crystal & space group & case & functional & result & experiment \\
\hline
Sc7In & Fm-3m & neutral In-on-Sc antisite (next to 2 In and 10 Sc), 32-atom cell, Sc-rich & PET-OMat-S (machine-learned potential) & formation energy -0.07 eV & - \\
Cd$_{2}$P$_{3}$I & C2/c, No. 15 & (010) slab, t$_{film}$ = 13.9 Å & DFT (PBEsol) & ionization potential 4.55 eV & - \\
Hf2Rh & Fd-3m & - & HSE06 hybrid DFT & formation energy -0.73 eV/atom & formation enthalpy = -201 kJ/mol (give or take 0.016) \\
VMnFeGa & F$\bar{4}$3m, No. 216 & - & DFT (PBEsol) & magnetic moment 0.23 μB/atom & VMnFeGa (alloy, disordered L2_1-type Heusler, Fe/Mn mixed 50:50, Fm-3m): saturation moment per atom = 0.23 μB (5 K, isothermal magnetization) \\
Ga$_{3}$PAs$_{2}$ & P3m1, No. 156 & - & r2SCAN meta-GGA & lattice constant a 3.956 Å; lattice constant c 19.37 Å & - \\
HfCoAl & P-62m & (10-10) surface, 11.8 Å film & BLYP & work function 3.69 eV & - \\
NiAgSe$_{3}$ & C2/m, No. 12 & - & DFT-LDA & computed band gap 0.00 eV & - \\
NaZr$_{2}$AsTe$_{2}$ & R$\bar{3}$m, No. 166 & Ta-for-Zr substitution, on 1 of 8 sublattice sites & MS0 & density of states within about 0.4 eV of the Fermi level 0.274 states/eV per atom & - \\